crystal & symmetry & case & functional & remark & result & experimental value \\
\hline
Co$_{3}$Pt$_{4}$Cu$_{5}$ & #156 & constrained to the Co$_{3}$Ag$_{4}$Cu$_{5}$ lattice & PBEsol & - & transverse speed of sound in a polycrystal 2.279 km/s; elastic Debye temperature 323.3 K & - \\
MgSn$_{2}$P$_{2}$ & #166 & - & r2SCAN & - & bulk modulus 54 GPa & - \\
Sn$_{4}$GeSi$_{3}$ & #156 & - & PBEsol & - & volume 27.0 Å³ per atom & - \\
Al6Se5S & P3m1 & at 1.5 GPa & TASK & doubtful & mean electron mass 0.50 electron masses & - \\
Li$_{2}$ZnSn & #216 & - & HSE06 & - & volume 16.9 Å³ per atom & Li2ZnSn (Fm-3m): volume = 18.38 Å³/atom (diffraction) \\
SrZn$_{2}$F$_{6}$ & #12 & - & SevenNet-0 (machine-learned potential) & - & energy of formation -2.82 eV per atom & - \\
Zr$_{2}$InN MAX phase & - & (0001) biaxial strain, ε = -0.8% & SevenNet-0 (machine-learned potential) & - & volume 17.7 Å³ per atom & - \\
Nb$_{2}$Re$_{7}$ & #164 & - & TM & - & energy of formation 0.06 eV per atom & - \\
SrO & #221 & at 20 GPa & LDA & - & hole mass (harmonic mean over directions) 0.722 m_e & - \\
monoclinic BaBiO3 & C2/m & at 3 GPa & r2SCAN & - & volume 16.2 Å³ per atom & BaBiO3 (C2/m) at ambient pressure: volume = 16.51 Å³/atom (diffraction) \\
GaBN$_{2}$ & #156 & +2% (0001) biaxial strain, out-of-plane dimension fixed & PBEsol & - & mean distance to the nearest neighbour 1.667 Å; shortest distance from N to its first shell of neighbours 1.510 Å; longest distance from N to its first shell of neighbours 1.937 Å & - \\
PuTl$_{3}$ & #221 & (111) biaxial strain, ε = +4.5% & PBEsol & - & net moment 0.00 μB per atom & - \\
Ba$_{2}$Al$_{3}$InO$_{8}$ & #143 & - & r2SCAN & - & mean electron mass 0.49 electron masses & - \\
KAsH4 & C2 & - & HSE06 & - & mean electron mass 0.55 electron masses & - \\
HgF & #216 & - & r2SCAN+D4 & doubtful: it includes the strain energy of another functional's geometry & energy of formation -0.89 eV per atom & Hg2F2 (I4/mmm): formation enthalpy = -485 kJ/mol (298 K) \\
Sb$_{2}$S$_{2}$Te & #139 & - & WC & doubtful: it includes the strain energy of another functional's geometry & energy of formation -0.13 eV per atom & - \\